Computed values

formula	symmetry	system	theory	E_form [eV/atom]	measured
Pt5Te7	P3m1	-	r2SCAN+D4	-0.33	-
Ba2PbO2(SO4)	Cmc21	-	DFT-r2SCAN	-2.24	-
lithium iron(III) oxide (LiFeO2)	P63mc	-	DFT-HSE06	-1.88	LiFeO2 (alloy, Fm-3m): formation enthalpy = -750.7 kJ/mol (solution calorimetry)
fresnoite-type Rb2V3O8	-	-	DFT-r2SCAN	-2.59	-
Mg2In12Sn10PTe23	Imm2	-	r2SCAN+rVV10	-0.36	-
CuAl5S8	P4332	nonmagnetic calculation	r2SCAN+rVV10	-1.13	-
Li3GdN2	Ia-3	-	DFT-r2SCAN	-0.89	-
CuMgBeAlS4	Pc	-	r2SCANh	-1.22	-
Mn11AuSe12	C2/m	-	r2SCANh	-0.94	-
Ca2PaRu2	I4/mmm	-	DFT-r2SCAN	-0.28	-
Ac4Be3O9	I213	-	DFT-r2SCAN	-3.23	-
W4CoB4	C2/m	-	DFT-r2SCAN	-0.41	-